PBE+D3(BJ) predicts that an atomically thin sheet of As1 Br1 Zr1 (No. 156) (1 layer) (remark: doubtful) has an electron affinity (EA) of 4.38 eV.

DFT-PBE predicts that a (010)-oriented surface of ordered In0.5Ga0.5N (No. 26) (17.5 Å film) has an electron affinity (EA) of 4.59 eV.

DFT-PBE predicts that a (100)-oriented surface of Pt1 Si2 Ta1 (No. 31) (5.2 Å film) has a WF of 4.70 eV.

DFT (LDA) gives a (010)-oriented surface of B2 Fe1 Ni1 (No. 31) (15.3 Å film) an electronic density of states near the Fermi level (within about 0.2 eV) of 0.590 states/eV per atom.

DFT-PBEsol predicts that a (010)-oriented surface of Nb1 Si4 Ti1 (No. 38) (3.5 Å film) has an average nearest-neighbor distance ⟨dNN⟩ of 2.462 angstrom, a vertical distance between the film's topmost and bottommost nuclei of 3.164 angstrom and a closest atom–atom distance of 2.365 angstrom.

PBE+D2 predicts that a (001)-oriented surface of Al2 Ga1 (No. 139) (11.7 Å film) (remark: doubtful: it includes the strain energy of another functional's geometry) has a specific surface energy of 1.22 J m⁻².

PET-MAD-S 1.6 (machine-learned potential) predicts that a (100)-oriented surface of Cu2 Se2 Tl1 (No. 139) (7.6 Å film) has a specific surface energy of 0.42 J m⁻².

DFT-PBE gives Cs2 Na2 O4 Si1 (No. 2) a mass density of 3.910 g/cm^3, an average nearest-neighbor distance ⟨dNN⟩ of 2.088 angstrom, a lattice parameter a of 6.134 angstrom, a b-axis lattice constant of 6.372 angstrom, a c-axis length of 9.193 angstrom and a mean separation ⟨d⟩ between sodium and its 4 closest neighbors of 2.326 angstrom.

PET-MAD-S 1.6 (machine-learned potential) gives an atomically thin sheet of S1 Se1 Ta1 (No. 11) (1 layer) (remark: doubtful: it includes the strain energy of another functional's geometry) an E_form of -1.04 eV/atom.

HSE06@PBE gives the (111) surface of Cs2TeI6 (Fm-3m) (20.1 Å film) an electron affinity (EA) of 4.15 eV.

DFT-PBEsol predicts that Ge (No. 141) (under +0.5% of biaxial strain in the (001) plane) has a lattice parameter a of 4.042 angstrom and a c-axis length of 5.664 angstrom.

PW91 gives a neutral Sb vacancy defect (site 3 of 3) in Al6 As1 P2 Sb3 (No. 25) (48-atom cell, from the pure elements) (remark: doubtful: it includes the strain energy of another functional's geometry) a formation energy E_f of 2.46 eV.

LDA+SOC predicts that Te-site Sb (next to 3 W) in Sn1 Te4 W1 (No. 187) (25% Sb) has an electronic density of states near the Fermi level (within about 0.4 eV) of 0.704 states/eV per atom.

DFT (LDA) gives a neutral N interstitial in VMoN2 (P-6m2) (32-atom cell) an electronic density of states near the Fermi level (within about 0.4 eV) of 0.470 states/eV per atom.

DFT-PBE predicts that Sb-site Si in ordered In0.5Ga0.5P0.5Sb0.5 (No. 25) (1 in 8) has a lattice parameter a of 4.160 angstrom, a b-axis lattice constant of 4.299 angstrom, a c-axis length of 6.167 angstrom, a doped-site bond distance d_avg, averaged over the 4 nearest neighbours of 2.516 angstrom and a ΔV/V (per-atom volumes) of -1.884 %.

PET-OMAD-S (machine-learned potential) predicts that the (100) surface of YSc5N6 (C2/m) (4.9 Å film) has a specific surface energy of 3.18 J m⁻².

DFT (LDA) gives a (010)-oriented surface of Ag2 Ba1 S4 Sn1 (No. 23) (7.1 Å film) an electron affinity (EA) of 4.35 eV.

DFT-PBEsol gives Mo-site Bi in molybdenite (MoS2) (No. 194) (1 in 8) (remark: doubtful) a net μ_spin per cell of 0.000 Bohr magnetons and a largest atomic spin magnetic moment of 0.000 Bohr magnetons.

DFT-PBEsol predicts that a sheet of AlGaCl6 has an electron affinity (EA) of 3.92 eV.

DFT (LDA) gives an atomically thin sheet of Nb1 Se2 (No. 194) (1 layer) a WF of 5.77 eV. In experiments on Nb1 Se2 (P63/mmc), the work function is 5.9 eV.

LDA (VWN) gives a sheet of YCl3 (C2/m) (1 layer) an average electron effective mass of 1.66 m_e.

DFT-PBE gives a (111)-oriented surface of Mo (4.6 Å film) an average nearest-neighbor distance ⟨dNN⟩ of 2.466 angstrom, a vertical distance between the film's topmost and bottommost nuclei of 3.116 angstrom and a closest atom–atom distance of 2.404 angstrom.

DFT-PBEsol predicts that Cd1 Te1 has an E_form of -0.37 eV/atom. In experiments on it, the formation enthalpy is -24 kcal/mol (300 K).

DFT-PBEsol predicts that Sn-site In in Rh2 Sn1 (No. 62) (12.5% In) has an electronic density of states near the Fermi level (within about 0.4 eV) of 0.732 states/eV per atom.

PBE+D3(BJ) predicts that Mg1 O4 Sn3 (No. 107) has an average electron effective mass of 0.31 m_e.

DFT-PBEsol predicts that a (101)-oriented surface of ThCr2Si2-type BaRh2As2 (No. 139) (3.8 Å film) has an electronic density of states near the Fermi level (within about 0.2 eV) of 1.133 states/eV per atom.

DFT-HSE06 predicts that an atomically thin sheet of S3 Se1 Sn1 V1 (No. 11) (1 layer) has a largest atomic spin magnetic moment of 1.157 Bohr magnetons.

DFT-r2SCAN predicts that a sheet of Bi2Sb4Se9 has a valence band maximum below the vacuum level of 5.72 eV.

PET-MAD-S 1.6 (machine-learned potential) gives the (110) surface of HfZrO4 (I41/a) (3.6 Å film) a specific surface energy of 1.10 J m⁻².

DFT-r2SCAN gives an atomically thin sheet of In1 Sb1 Se1 Te2 (No. 160) (2 layers) (remark: doubtful) an electron affinity (EA) of 4.25 eV.

DFT-PBEsol gives a thin (10-10)-oriented layer of Al1 As1 (about 14 Å thick) a valence band maximum below the vacuum level of 5.36 eV.

EAM (force field) predicts that a (111)-oriented surface of gamma′-TaCo3 (6.3 Å film) has a specific surface energy of 2.08 J m⁻².